Calculated properties

| crystal | symmetry | system | functional | result | experimental value |
|---|---|---|---|---|---|
| rhombohedral molybdenum(IV) sulfide | - | +2.25% shear, axes [11$\bar{2}$0] and [0001] | HSE06+D3 | calculated direct gap E$_g$,dir 2.280 eV; m$_h$* (harmonic average over directions) 0.714 m_0; E$_{strain}$ 0.005 meV atom⁻¹; shear stress σ$_s$ 0.293 GPa | unstrained MoS2 (2H, P63/mmc): hole mass = 0.8 m_e (in the basal plane, 20 K, ARPES) |
| ordered CoPTe$_{0.625}$Se$_{0.375}$ | #1 | - | evGW0@r2SCAN | calculated direct gap E$_g$,dir 1.334 eV | - |